Simulation summary

Crystal & Symmetry & System & Method & Theoretical E_gap [eV] & measured \\
\hline
PdIn & Pm-3m & +0.8% uniaxial strain along [110] & r2SCAN & 0.0 & unstrained PdIn (B2, Pm-3m): band gap 0 eV (a metal, no gap) \\
HfCu2S3 & C2/m, monoclinic & - & r2SCAN & 0.8 & - \\
rutile germanium(IV) oxide & P4_2/mnm, tetragonal & - & AM05 & 1.7 & band gap 4.68 eV (rutile, 10 K, optical absorption) \\
PtHfS2Se2 & P3m1, trigonal & - & r²SCAN+D3(BJ) & 0.7 & - \\
fluorite-type In2Pt & - & +2.25% strain along [110], no Poisson relaxation & HSE06 & 0.0 & - \\
orthorhombic zirconium(IV) molybdate & - & - & HSE06 & 4.6 & - \\
ordered Cd0.25Zn0.25Hg0.5Se0.25Te0.75 & Cm, monoclinic & - & HSE06 & 0.8 & - \\
α-diarsenic triselenide & - & +1.5% (010) biaxial strain & HSE06+D3(BJ) & 2.1 & unstrained As2Se3 (P21/c): band gap 2.1 eV (crystalline) \\
AlAg4 & Immm, orthorhombic & P = 5 GPa & r2SCAN & 0.0 & - \\
ordered CaAl2Se0.5S3.5 & Pm, monoclinic & - & TPSS & 3.8 & - \\
PdRb2H6 & Fm-3m, cubic & - & MGGAC & 4.2 & - \\
Zr2HfSe6 & P-31m, trigonal & - & rVV10 & 0.3 & - \\
AuK5Br4 & C2/m, monoclinic & using the K5AuCl4 cell parameters & DD-PBE0 & 5.3 & - \\
Fe7Al2 & P-3m1 & - & PBEsol & 0.0 & - \\
Cu2HgSnTe4 & I-42m & - & B3LYP & 0.6 & - \\
HfAg3NaS4 & P-43m, cubic & +3.38% [001]/[110] shear strain & HSE12s & 2.5 & - \\
moly disulfide & R-3m, rhombohedral & - & HSE06 & 0.0 & - \\
NiCuGe3O8 & Cm, monoclinic & -1.5% (100) biaxial strain & r²SCAN+rVV10 & 1.2 & - \\
rock-salt lead monotelluride & Fm-3m, cubic & +2.4% strain applied along the [111] axis & HSE06 & 1.0 & unstrained PbTe (Fm-3m): band gap 0.32 eV (298 K) \\
BeCaSe2 & Cm, monoclinic & - & HSE12s & 2.8 & - \\
AgYCaSrSe4 & P2/m, monoclinic & - & DD-r²SCANH & 2.3 & - \\
AuAgZnIn & F-43m & - & HSE06 & 0.0 & - \\
NaLiSe & F-43m & - & PBEsol+SOC & 2.4 & - \\
InAl2As3 & Imm2 & at 4 GPa & HSE06 & 1.9 & - \\
Ba2BiTaO6 & C2/m & +2% uniaxial strain along [001] & HSE06 & 3.4 & Ba2BiTaO6 (R-3): band gap 3.2 eV (film, 40 nm, optical absorption) \\
Bi3Zr4Ti4Sb & Amm2, orthorhombic & - & SOGGA & 0.0 & - \\
Al4Ru5Nb & P4/mmm, tetragonal & - & HSE06 & 0.0 & - \\
Zn2TiGe & C2/m, monoclinic & - & r²SCAN+D3(BJ)-ATM & 0.0 & - \\
ordered In0.25Ga0.75Te0.5Se0.5 & R3m, rhombohedral & +0.5% (0001) biaxial strain & HSE06+D3(BJ) & 0.7 & - \\
Zn3Pb3TeSe5 & Cm, monoclinic & - & HSE06 & 1.0 & - \\
RuAgO3 & Pmmm & - & LDA & 0.0 & - \\
ordered In0.125Ga0.75Al0.125N & P-42m, tetragonal & - & r²SCAN+SOC & 2.0 & - \\